{"compound": "NaCl-type AgF", "method": "AM05", "remark": "the same as its TO mode, since it is a metal in this method", "LO phonon at Γ [cm⁻¹]": 174, "measured": "zone-centre LO phonon = 9.6 THz (NaCl structure)"}
{"compound": "cubic CeO₂", "method": "DFT (PBEsol)", "static permittivity": 28.7, "measured": "static permittivity = 21"}
{"compound": "pyrite-type MnTe₂", "space_group": "Pa-3", "method": "r²SCAN+rVV10", "spin moment of Mn [μB]": 4.36, "measured": "ordered moment = 5 μB (pyrite, for Mn)"}
{"compound": "hexagonal Laves phase YOs₂", "method": "vdW-DF2", "lattice constant a [Å]": 5.431, "lattice constant c [Å]": 9.107, "measured": "a = 5.303, c = 8.786 Å (MgZn2 type)"}
{"compound": "Cs₃Sb₂Br₉", "space_group": "P-3m1", "system": "structure relaxed with r2SCAN+rVV10", "method": "CAM-B3LYP", "theoretical band gap [eV]": 4.78, "measured": "optical gap = 2.31 eV (layered vacancy-ordered perovskite, powder, UV-vis reflectance)"}
{"compound": "AgTe", "space_group": "Pnma", "method": "DFT (PBEsol)", "energy of formation [eV/atom]": -0.01}
{"compound": "Mo₂S₃", "space_group": "P2₁/m", "method": "PBE+U", "spin moment of Mo [μB]": 2.13}
{"compound": "SrGa₂S₄", "space_group": "Fddd", "method": "rVV10", "theoretical band gap [eV]": 2.60, "measured": "band gap = 4.4 eV (orthorhombic)"}
{"compound": "Cr₂N", "space_group": "P-31m", "method": "rVV10", "lattice constant a [Å]": 4.802, "lattice constant c [Å]": 4.501, "measured": "a = 4.81 Å (hexagonal)"}
{"compound": "infinite-layer LaNiO₂", "method": "RPBE", "bulk modulus [GPa]": 133}
{"compound": "spinel ZnGa₂O₄", "method": "MS2", "lattice constant a [Å]": 8.339, "measured": "a = 8.331 Å (spinel, single crystal)"}
{"compound": "zinc-blende BP", "space_group": "F-43m", "method": "MS2", "longitudinal speed of sound [km/s]": 11.7, "transverse speed of sound [km/s]": 7.70, "Debye temperature [K]": 1107, "measured": "Debye temperature = 985 K"}
{"compound": "Mg2GeSe4", "space_group": "Pnma", "method": "r2SCAN meta-GGA", "lattice constant a [Å]": 13.490, "lattice constant b [Å]": 7.844, "lattice constant c [Å]": 6.335}
{"compound": "zinc-blende ZnSe", "method": "DFT (PBEsol)", "electronic permittivity": 7.44, "measured": "electronic permittivity = 5.75 (zinc blende)"}
{"compound": "CsCl-type ErAu", "method": "DFT (PBEsol)", "lattice constant a [Å]": 3.509, "measured": "a = 3.535 Å (diffraction)"}
{"compound": "rock-salt SrS", "space_group": "Fm-3m", "method": "vdW-DF-cx", "remark": "without LO-TO splitting", "top optical phonon [cm-1]": 189, "measured": "zone-centre TO phonon = 185 cm⁻¹"}
{"compound": "defect chalcopyrite CdIn2Te4", "space_group": "I-4", "method": "DFT (PBE)", "volume [Å³/atom]": 37.3, "measured": "volume = 34.10 Å³/atom (diffraction)"}
{"compound": "C15 CaAl2", "space_group": "Fd-3m", "method": "r²SCAN+rVV10", "bulk modulus [GPa]": 62, "measured": "bulk modulus = 47 GPa"}
{"compound": "Cs₂Cd₃Te₄", "space_group": "Ibam", "method": "revPBE+D3", "energy of formation [eV/atom]": -0.62}
{"compound": "rock-salt VN", "space_group": "Fm-3m", "method": "r²SCAN+D3", "lattice constant a [Å]": 4.128, "measured": "a = 4.128 Å (diffraction)"}
{"compound": "CsMnBr3", "space_group": "P63/mmc", "method": "SCAN", "lattice constant a [Å]": 7.642, "lattice constant c [Å]": 6.438, "measured": "a = 7.618 Å (CsNiCl3 type)"}
{"compound": "YbAs", "space_group": "Fm-3m", "method": "optB86b-vdW", "isotropic shear modulus [GPa]": 32.5, "isotropic Young's modulus [GPa]": 83.3, "isotropic Poisson's ratio": 0.281, "elastic constant C11 [GPa]": 160, "elastic constant C12 [GPa]": 14.8, "elastic constant C13 [GPa]": 14.8, "measured": "C11 = 250.5 GPa (NaCl structure, single crystal, Brillouin scattering), C12 = 147.8 GPa (NaCl structure, single crystal, Brillouin scattering)"}
{"compound": "KAg₂PS₄", "space_group": "I-42m", "method": "revPBE+D3", "volume [Å³/atom]": 21.4, "measured": "volume = 22.56 Å³/atom (diffraction)"}
{"compound": "rutile-type NiF₂", "method": "r2SCAN meta-GGA", "lattice constant a [Å]": 4.653, "lattice constant c [Å]": 3.064, "measured": "a = 4.651, c = 3.084 Å (tetragonal)"}